First-principles data

vdW-DF-C09 run on lithium lanthanum bromide (LiLaBr4) (R-3m) finished: V/N = 27.0 A^3/atom
DFT (PBEsol) run on cobalt indium sulfide (Co3In2S2) (R-3m) finished: unit-cell parameter a = 5.240 Å, lattice parameter c = 13.38 Å, D_calc = 7.370 g cm⁻³, average nearest-neighbor distance = 2.284 Å, shortest In–X distance (X in the first shell) = 2.620 Å, longest In–neighbour distance in the first coordination sphere = 2.694 Å [experiment: a = 5.313, c = 13.652 Å (298 K, neutron powder diffraction)]
PBE0@PBE run on potassium sodium fluoride (KNaF2) (R-3m) finished: calculated bandgap energy = 9.16 eV
DFT (PBE) run on vanadium molybdenum telluride (VMoTe2) (P-3m1) (remark: doubtful) finished: D_calc = 7.792 g cm⁻³, average nearest-neighbor distance = 2.707 Å, unit-cell parameter a = 4.371 Å, lattice parameter c = 5.178 Å, mean distance between the tellurium site and the 6 closest atoms = 2.836 Å
PBE+D3(BJ) run on indium sulfide (InS) (C2/m), on the lattice of InSe (remark: without LO-TO splitting) finished: ω_max(Γ) = 270 cm^-1 [experiment: unstrained InS (Pnnm): highest zone-centre phonon 317.6 cm⁻¹ (single crystal, 300 K, Raman scattering)]
DFT (PBEsol) run on lanthanum iron aluminum oxide (La2FeAlO6) (Fm-3m) finished: mean density of states in a window of roughly ±0.2 eV centred on EF = 0.448 states/eV per atom, largest single-site spin moment (m_max) = 0.875 μB
DFT (PBE) run on intermetallic Zr3Co8Al (R3m) finished: V/N = 13.3 A^3/atom
DFT (r2SCAN) run on intermetallic ThRu2 (Fd-3m), +2% biaxial strain in the (001) plane finished: elastic strain energy = 0.826 meV per atom, average in-plane stress (tensile positive) = 0.675 GPa
LAK run on L12 PtCu3 finished: V/N = 13.2 A^3/atom
DFT (PBEsol) run on strontium zinc ruthenium oxide (SrZnRuO4) (I4mm) finished: V/N = 12.4 A^3/atom
MS2 run on intermetallic CoCuSn2 (P-3m1) finished: V/N = 17.1 A^3/atom
MACE-MPA-0+D3(BJ) (machine-learned potential) run on Cd8Se3Te5 (Pm), -3.6% uniaxial strain along [010] finished: V/N = 32.3 A^3/atom
DFT (r2SCAN) run on Al2AsSb (P-4m2), -1% uniaxial strain along [100] finished: harmonic mean of the directional hole effective masses = 0.221 mₑ, elastic strain energy = 0.817 meV per atom, uniaxial normal stress (compression negative) = -1.007 GPa
DFT (PBEsol) run on TaNbC2 (Pmm2) finished: isotropic aggregate VS = 3.389 km s⁻¹, elastic Debye temperature θD = 502.6 K
PBE+D3(BJ) run on KBiO2 (R-3m) finished: calculated bandgap energy = 0.85 eV
DFT (PBE) run on willemite-II Si3N4 (I-43d), -1% biaxial strain in the (111) plane finished: lowest optical phonon frequency at Γ (imaginary shown as negative) = 275.0 cm^-1, mean electronic dielectric constant ε∞ = 4.665, n∞ (orientational average) = 2.160, birefringence Δn (ne − no) = 0.014 [experiment: unstrained Si3N4 (amorphous): refractive index 2.05 (298 K); unstrained Si3N4 (phase not stated): electronic permittivity 4]